Crystal; Space group; System; Method; Result; measured
Ni2AgS4; P2/m; under 3 GPa pressure; r2SCAN meta-GGA; "cell parameter a 5.919 Å; lattice constant b 6.913 Å; unit-cell parameter c 6.311 Å; mass density 5.080 g/cm^3; average nearest-neighbor distance 2.253 Å; smallest first-neighbour distance of sulfur 2.170 Å"; -
PdSn3; Cmce; -; r2SCAN meta-GGA; "cell parameter a 17.33 Å; lattice constant b 6.509 Å; unit-cell parameter c 6.533 Å; mass density 8.340 g/cm^3; average nearest-neighbor distance 2.818 Å; smallest first-neighbour distance of palladium 2.805 Å"; a = 17.147, b = 6.458, c = 6.488 Å (diffraction, on the paper's own axes)
Sn2TiO4; P42/mbc; -; HSE06 hybrid DFT; "cell parameter a 8.539 Å; unit-cell parameter c 5.912 Å; mass density 5.382 g/cm^3; average nearest-neighbor distance 2.003 Å"; a = 8.492, c = 5.923 Å (X-ray diffraction)
Tl2WBr6; Fm-3m; -; r2SCAN meta-GGA; "cell parameter a 10.34 Å; mass density 6.438 g/cm^3; average nearest-neighbor distance 2.770 Å"; -